Simulation summary

According to hybrid DFT (HSE06), NbOF<sub>3</sub> (space group #2) has a calculated E<sub>g</sub> of 5.46 eV. According to hybrid DFT (HSE06), Cu<sub>15</sub>Nb<sub>2</sub>V<sub>3</sub>S<sub>20</sub> (space group #111) has a calculated E<sub>g</sub> of 2.06 eV. At the r2SCAN+rVV10 level, Rb2CaCdP2 (space group Ibam) shows a calculated E<sub>g</sub> of 1.49 eV. At the hybrid DFT (HSE06) level, AmCm(PO<sub>4</sub>)<sub>2</sub> (space group #119) shows a calculated E<sub>g</sub> of 3.44 eV. At the hybrid DFT (HSE06) level, Rb3HClF (space group P21/m) shows a calculated E<sub>g</sub> of 4.53 eV. According to hybrid DFT (HSE06), TlBiVI<sub>6</sub> (space group #149) has a calculated E<sub>g</sub> of 2.76 eV. According to hybrid DFT (HSE06), C<sub>13</sub>H<sub>14</sub>O<sub>3</sub>S<sub>2</sub> (space group #4) has a calculated E<sub>g</sub> of 4.29 eV. At the hybrid DFT (HSE06) level, SrRhSb (space group P21/c) shows a calculated E<sub>g</sub> of 0.00 eV. At the hybrid DFT (HSE06) level, CaAl<sub>2</sub>P<sub>2</sub> (space group #194) shows a calculated E<sub>g</sub> of 0.85 eV. At the hybrid DFT (HSE06) level, ZrW2O8 (space group P-3m1) shows a calculated E<sub>g</sub> of 5.04 eV. As measured, ZrW2O8 (P213) has an optical gap of 4.0 eV (at an unstated temperature). According to DFT (r2SCAN), YRuSn<sub>2</sub> (space group #63) has a calculated E<sub>g</sub> of 0.00 eV. According to DFT (r2SCAN), Ba<sub>6</sub>Ag<sub>2</sub>S (space group #14) has a calculated E<sub>g</sub> of 0.00 eV. According to hybrid DFT (HSE06), V<sub>6</sub>O<sub>7</sub>F<sub>5</sub> (space group #1) has a calculated E<sub>g</sub> of 1.14 eV. At the GW (G₀W₀@r2SCAN) level, IrP<sub>2</sub> (space group #14) shows a calculated E<sub>g</sub> of 1.18 eV. Measurements on IrP2 (P21/c) find an optical gap of 1.0 eV (arsenopyrite, powder, 295 K, approximate, diffuse reflectance). At the hybrid DFT (HSE06) level, TlNb(AsO4)2 (space group P-3m1) shows a calculated E<sub>g</sub> of 3.85 eV. According to DFT (r2SCAN), ordered Hf<sub>0.25</sub>Zr<sub>0.75</sub> (space group #59) has a calculated E<sub>g</sub> of 0.00 eV. At the DFT (r2SCAN) level, MgNbCoIr (space group F-43m) shows a calculated E<sub>g</sub> of 0.00 eV. According to r2SCAN+rVV10, CsGdSeS (space group P63mc) has a calculated E<sub>g</sub> of 2.30 eV. According to DFT (r2SCAN), Mg<sub>2</sub>IrSn<sub>2</sub> (space group #12) has a calculated E<sub>g</sub> of 0.00 eV. At the hybrid DFT (HSE06) level, Dy2GeO5 (space group C2/c) (remark: 4f levels left out) shows a calculated E<sub>g</sub> of 5.75 eV. At the hybrid DFT (HSE06) level, Wadsley–Roth Nb<sub>9</sub>O<sub>21</sub>(PO<sub>4</sub>) (space group #82) shows a calculated E<sub>g</sub> of 3.69 eV. According to hybrid DFT (HSE06), Ba<sub>2</sub>RuNbO<sub>6</sub> (space group #225) has a calculated E<sub>g</sub> of 0.19 eV. At the hybrid DFT (HSE06) level, Rb2HgF8 (space group C2/m) shows a calculated E<sub>g</sub> of 2.43 eV. At the DFT (r2SCAN) level, Ti3FeNi2 (space group Cmmm) shows a calculated E<sub>g</sub> of 0.00 eV. According to DFT (r2SCAN), Nb<sub>12</sub>RuIn<sub>3</sub> (space group #47) has a calculated E<sub>g</sub> of 0.00 eV. According to hybrid DFT (HSE06), TaFeNiAl (space group #216) has a calculated E<sub>g</sub> of 0.00 eV. According to hybrid DFT (HSE06), PaBr<sub>4</sub>F (space group #87) has a calculated E<sub>g</sub> of 3.19 eV. According to DFT (r2SCAN), SrAgScSe<sub>2</sub>S (space group #63) has a calculated E<sub>g</sub> of 1.34 eV. At the hybrid DFT (HSE06) level, CaP<sub>2</sub>O<sub>6</sub> (space group #15) shows a calculated E<sub>g</sub> of 7.59 eV. According to hybrid DFT (HSE06), LaTeF (space group #194) has a calculated E<sub>g</sub> of 1.65 eV. At the hybrid DFT (HSE06) level, Ca<sub>6</sub>La<sub>2</sub>Mn<sub>7</sub>CrO<sub>24</sub> (space group #2) shows a calculated E<sub>g</sub> of 0.00 eV. According to r2SCAN+rVV10, Y<sub>4</sub>Bi<sub>2</sub>PSe (space group #10) has a calculated E<sub>g</sub> of 0.00 eV.